Calculations on ZrTi$_{2}$Ni$_{3}$Si$_{3}$ (P3m1) ((0001) plane strained biaxially by +3%) with LC-ωPBE yield a calculated E$_{g}$^dir of 5.658 eV. With r2SCANh, we obtain for CaMgPt$_{2}$O$_{6}$ (R3) a calculated E$_{g}$^dir of 2.156 eV. Calculations on KTlBa$_{2}$Br$_{6}$ (R3) with HSE06 yield a calculated E$_{g}$^dir of 5.216 eV. With PBEsol, we obtain for BeAl$_{2}$Te$_{3}$Se (P1) (under uniaxial strain of +1.5% in the [100] direction) a calculated E$_{g}$^dir of 1.550 eV. Calculations on RbY$_{2}$TlTe$_{4}$ (P$\bar{6}$m2) with r2SCAN yield a calculated E$_{g}$^dir of 2.314 eV. With PBEsol, we obtain for TlScF$_{6}$ (R$\bar{3}$) (under uniaxial strain of +3.6% in the [0001] direction) a calculated E$_{g}$^dir of 4.101 eV. Calculations on Cs$_{3}$Au$_{3}$P$_{2}$ (R$\bar{3}$m) with HSE06 yield a calculated E$_{g}$^dir of 1.831 eV. With r2SCAN+rVV10, we obtain for TlGa3Al2As6 (P3m1) a calculated E$_{g}$^dir of 0.187 eV. With LDA, we obtain for Y6WO12 (R-3) (-1.2% uniaxial strain along [0001]) a calculated E$_{g}$^dir of 3.260 eV. With HSE06, we obtain for AlGa$_{2}$NAs$_{2}$ (Imm2) a calculated E$_{g}$^dir of 0.315 eV and a harmonic average of the effective mass of holes over crystal directions of 0.134 m_0. Calculations on MgCdTe2 (P-4m2) (at 0.5 GPa) with M05 yield a calculated E$_{g}$^dir of 3.424 eV. With HSE06, we obtain for chalcopyrite CuGaSe$_{2}$ (under uniaxial strain of -1.6% in the [100] direction) a calculated E$_{g}$^dir of 1.379 eV, an E$_{strain}$ of 0.952 meV per atom and a uniaxial stress σ (positive in tension) of -0.848 GPa. Experimentally, unstrained CuGaSe2 (chalcopyrite, I-42d) has a band gap of 1.67 eV. With HSE06, we obtain for GaAl$_{5}$P$_{5}$As (Cm) ((001) plane strained biaxially by +1%) a calculated E$_{g}$^dir of 2.566 eV. With HSE06, we obtain for Ga$_{2}$AlBSb$_{4}$ (I$\bar{4}$2m) a calculated E$_{g}$^dir of 1.278 eV. With LDA, we obtain for PbBe$_{4}$SSe$_{4}$ (I$\bar{4}$m2) (lattice fixed to that of CdBe$_{4}$SSe$_{4}$) a calculated E$_{g}$^dir of 1.245 eV. With B1WC, we obtain for GaB$_{4}$As$_{3}$PSb (P1) (under uniaxial strain of -2.4% in the [100] direction) a calculated E$_{g}$^dir of 2.696 eV. With r2SCAN, we obtain for Cd6ZnTe7 (R3m) a calculated E$_{g}$^dir of 1.139 eV. Calculations on MgGeO$_{3}$ (C2/m) with optB86b-vdW yield a calculated E$_{g}$^dir of 3.039 eV. Experimentally, MgGeO3 (Pbca) has an optical gap of 5.68 eV (polycrystal, 295 K, diffuse reflectance). Calculations on AlB$_{3}$P$_{4}$ (Cm) ((010) plane strained biaxially by -0.8%) with M06-SX yield a calculated E$_{g}$^dir of 1.560 eV. With HSE06, we obtain for Rb2NaAlF6 (P-3m1) a calculated E$_{g}$^dir of 8.129 eV. Calculations on Ba$_{4}$Hf$_{3}$PbO$_{12}$ (P4/mmm) with r2SCAN yield a calculated E$_{g}$^dir of 1.799 eV. Calculations on ordered GaSe$_{0.5}$S$_{0.5}$ (R3m) with HSE06+D3(BJ) yield a calculated E$_{g}$^dir of 2.245 eV. Calculations on SnGeO2 (P4mm) with HSE06 yield a calculated E$_{g}$^dir of 2.771 eV. Calculations on HfSe$_{2}$Cl$_{2}$ (P$\bar{1}$) with HSE06+D3 yield a calculated E$_{g}$^dir of 2.441 eV. With HSE06, we obtain for MgB$_{2}$GeO$_{6}$ (R$\bar{3}$) ((11$\bar{2}$0) plane strained biaxially by +4.5%) a calculated E$_{g}$^dir of 6.010 eV. Calculations on LiZnP (F-43m) (-3% biaxial strain in the (111) plane) with HSE06 yield a calculated E$_{g}$^dir of 2.560 eV. Calculations on CaPb$_{2}$SnTe$_{4}$ (P4/mmm) (lattice fixed to that of SrPb$_{2}$SnTe$_{4}$) with DD-RSH-CAM yield a calculated E$_{g}$^dir of 1.004 eV. Calculations on Be4CdZn3Te8 (P3m1) with HSE06 yield a calculated E$_{g}$^dir of 2.351 eV. With HSE06, we obtain for MgSn$_{2}$WO$_{6}$ (R3) (remark: doubtful) a calculated E$_{g}$^dir of 3.210 eV. Calculations on Ag$_{2}$ZnSiO$_{4}$ (Pc) (under uniaxial strain of -1% in the [001] direction) with SG4 yield a calculated E$_{g}$^dir of 0.653 eV. Calculations on ordered Sc$_{0.5}$Al$_{0.5}$N (P4/mmm) ((001) plane strained biaxially by -1.2%) with HSE06 yield a calculated E$_{g}$^dir of 1.771 eV, an E$_{strain}$ of 4.537 meV per atom and an average in-plane normal stress (+ tensile, − compressive) of -6.066 GPa. With B3LYP, we obtain for ordered Zn$_{0.25}$Hg$_{0.75}$S (R3m) a calculated E$_{g}$^dir of 1.062 eV.